Simulation summary

- Ba2BO3Cl (No. 164): TM volume 19.7 A^3/atom
- chalcopyrite CdGeAs2 (No. 122): HSE06 volume 25.3 A^3/atom
- BiAsS (No. 12), pressure: 1 GPa: HSE06+D3(BJ) volume 23.6 A^3/atom
- SrCaSb (No. 139), pressure: 2 GPa: r2SCAN volume 32.8 A^3/atom
- Ti3Co2Ir3 (No. 189), -3.6% [0001] uniaxial strain: r2SCAN+SOC volume 13.4 A^3/atom
- CdZn6S7 (No. 160): r2SCAN+rVV10 volume 20.1 A^3/atom
- rock-salt InP: GFN1-xTB (tight binding) volume 20.1 A^3/atom; vs measured: InP (F-43m): volume = 25.03 Å³/atom (diffraction)
- SrNiSiGe2 (No. 42): HSE12s volume 18.1 A^3/atom
- TaRu3Si2 (P4/mmm): r2SCAN+D3(BJ)-ATM volume 13.3 A^3/atom
- Ba3Ti2S6 (No. 139), +0.5% (001) biaxial strain: MACE-MPA-0 (machine-learned potential) volume 26.2 A^3/atom
- Li2CdIn (F-43m): rSCAN volume 19.0 A^3/atom
- BaAu2AgZn2 (No. 164): MACE-MPA-0 (machine-learned potential) volume 22.9 A^3/atom
- Cs2Li3At5 (C2/m), +2.4% biaxial strain in the (100) plane: PET-MAD-S 1.6 (machine-learned potential) (remark: doubtful: it relaxed to a cell whose proportions differ from the given one's by over 8%) volume 45.4 A^3/atom
- scheelite SrWO4: r2SCAN+rVV10 volume 14.4 A^3/atom
- t-ZrO2, -1% [001] uniaxial strain: r2SCAN volume 11.2 A^3/atom; vs measured: unstrained ZrO2 (P42/nmc): volume = 11.13 Å³/atom (diffraction)
- MgAuZn2 (No. 123): r2SCAN volume 15.9 A^3/atom
- TeO2 (No. 135): rVV10 volume 16.6 A^3/atom; vs measured: TeO2 (P41212): volume = 14.70 Å³/atom (diffraction)
- Si4GeC3 (P-43m): HSE06 volume 12.6 A^3/atom
- GaAl2As2P (No. 119): PBEsol volume 21.9 A^3/atom
- Cd2SPo (I-42d): r2SCAN volume 31.2 A^3/atom
- CsY2TlSe4 (No. 187): r2SCAN volume 30.8 A^3/atom
- MgCu5 (No. 189): HSE06 volume 13.0 A^3/atom
- CuIn4P4Se (No. 160): MACE-MPA-0 (machine-learned potential) volume 25.6 A^3/atom
- PtS (No. 131): PBEsol volume 18.3 A^3/atom; vs measured: volume = 18.36 Å³/atom (diffraction)